PBE+D3 gives GaP a V/N of 20.9 A^3/atom. Experimentally, it has a volume of 20.24 Å³/atom (diffraction).
DFT (PBEsol) gives a neutral vacancy on the lanthanum sublattice (V_La) in rhombohedral AgLaF4 [R-3m, no. 166] (24-atom supercell) a mean outward displacement of first-shell atoms from the defect site of 0.436 Å and a maximum displacement of a host atom from its unrelaxed position of 1.033 Å.
DFT-LDA gives rhombohedral Ga2Sc2YN5 [R-3m, no. 166] a calculated widest DOS gap near the Fermi level EF of 0.846 eV and a calculated electronic gap between occupied and empty levels of 0.846 eV.
DFT (PBE) predicts that rhombohedral Hg2Cd2SeTe3 (11-20) [R3m, no. 160] (9.3 Å thick film) has a surface energy σ of 0.14 J/m².